Calculated properties

[PBEsol] ScInO3 (space group R3c, no. 161) (remark: without LO-TO splitting): highest optical phonon frequency at Γ = 624 cm-1
[MS2] niobium phosphide (NbP) (space group P-6m2, no. 187): calculated bandgap energy = 0.00 eV; vs experimental value: NbP (I41md): band gap 0 eV (a metal, no gap)